Calculated properties

LiPbF3 in Pm-3m was studied in DFT-r2SCAN, where its net magnetization equals 0.00 μ_B/atom.
GaHfS3 in P3m1 was studied in r2SCAN+rVV10, where its D_calc equals 5.15 g/cm3, its E_compound − E_competing phases equals 3 meV per atom and its cohesive energy equals 5.18 eV atom⁻¹.
Within DFT-HSE06, Rb2CuInCl6 in P-3m1 is found to have a calculated band gap of 2.86 eV.
CsRbThBr6 in I-4 was studied in r2SCAN+rVV10, where its atomic volume equals 37.6 Å³/atom.
Os2WTe3 in P4/mmm was studied in DFT-r2SCAN, where its calculated band gap equals 0.00 eV.
FeNbCl6 in C2 was studied in r2SCANh, where its Eg (r2SCANh) equals 1.36 eV and its offset of the lowest direct bandgap above the fundamental bandgap with the r2SCANh hybrid functional equals 0.06 eV.
Within DFT-r2SCAN, ZrNiB2 in Pnma is found to have a net magnetization of 0.00 μ_B/atom.
FeOs2O6 in C2 was studied in r2SCAN+U, where its maximum magnetic moment on an individual atom equals 3.62 μB, its magnetisation μ0M equals 0.50 T, its modulus of the electron spin polarization P(EF) equals 14 % and its magnetic energy difference ΔE = E_other − EFM (lowest-energy other order) equals 27.6 meV per magnetic atom.
Within r2SCAN+rVV10, CsN5 in Imm2 (NM calculation) is found to have an atomic volume of 19.4 Å³/atom.
wurtzite InSb in P63mc was studied in DFT-r2SCAN, where its net magnetization equals 0.00 μ_B/atom.
brownmillerite Sr2MnGaO5 was studied in DFT-PBE, where its maximum magnetic moment on an individual atom equals 2.98 μB, its magnetisation μ0M equals 0.00 T and its magnetic energy difference ΔE = E_other − EFM (lowest-energy other order) equals -90 meV per magnetic atom. Measurements on Sr2MnGaO5 (Ima2) find an ordered moment of 3.16 μB (for Mn, neutron powder diffraction).
Ca2ZrTeO6 in P21 was studied in DFT-r2SCAN, where its net magnetization equals 0.00 μ_B/atom.
Within DFT-r2SCAN, La2ScAlO6 in R-3 is found to have a calculated band gap of 4.88 eV.
Within r2SCAN linear response, Monte Carlo, HoCu3Fe4O12 in Im-3 is found to have a T_N (linear response) of 613 K.
Cs2K2OsO4 in C2/m was studied in DFT-r2SCAN, where its maximum magnetic moment on an individual atom equals 0.81 μB, its magnetisation μ0M equals 0.00 T and its magnetic energy difference ΔE = E_other − EFM (lowest-energy other order) equals -2 meV per magnetic atom.
Within DFT-r2SCAN, ScNi2Al3 in P4/mmm is found to have a net magnetization of 0.00 μ_B/atom.
GdPtSi2 in Immm was studied in DFT-r2SCAN, where its atomic volume equals 18.2 Å³/atom.
Within DFT-r2SCAN, O3-NaCoO2 in R-3m (no spin) is found to have an E_form of -1.58 eV atom⁻¹.
Within DFT-r2SCAN, ScNiPt6 in Fm-3m is found to have an atomic volume of 15.1 Å³/atom.
Within r2SCAN+rVV10, YMn4Ga2Ge2 in I4/mmm is found to have a volumetric elastic modulus of 91 GPa, a shear elastic modulus of 68 GPa and a modulus of elasticity of 164 GPa.
Within QSGW, Bi2O2Te in I4/mmm is found to have a calculated band gap of 0.53 eV.
Within DFT-r2SCAN, Ca2Co3Fe2O10 in P1 (remark: the magnetic order is undecided) is found to have a maximum magnetic moment on an individual atom of 3.82 μB and a magnetic energy difference ΔE = E_other − EFM (lowest-energy other order) of -3 meV per magnetic atom.
Within r2SCANh, BiHfO3Br in P4/nmm is found to have a net magnetization of 0.00 μ_B/atom.
Tl2GeTe4 in I222 was studied in r2SCAN+rVV10, where its E_form equals -0.14 eV atom⁻¹.
MnCrWO6 in C2 was studied in r2SCAN+U, where its D_calc equals 6.84 g/cm3.
RbKO in F-43m was studied in r2SCAN+rVV10, where its net magnetization equals 0.00 μ_B/atom.
Within DFT-HSE06, NaInSi2O6 pyroxene is found to have a calculated smallest direct band-gap energy Eg,dir of 5.70 eV, a D_calc of 4.11 g/cm3 and an E_compound − E_competing phases of -21 meV per atom. As measured, it has a density of 4.13 g/cm³ (pyroxene, calculated from X-ray cell).
Within DFT-HSE06, TlNbOBr4 in P4 is found to have a calculated smallest direct band-gap energy Eg,dir of 2.52 eV.
Within a fit to the RPA's screening (on r2SCAN's bands), baryte (BaSO4) is found to have a range-separation parameter of the model dielectric function of 1.42 Å⁻¹.
Ru2Si in Pnma was studied in DFT-r2SCAN, where its E_form equals -0.40 eV atom⁻¹.
Nb3Mo3Si2 in R32 was studied in DFT-r2SCAN, where its E_form equals -0.44 eV atom⁻¹.
Within DFT-PBE, KLi2BN2 in I4/mmm is found to have a net magnetization of 0.00 μ_B/atom.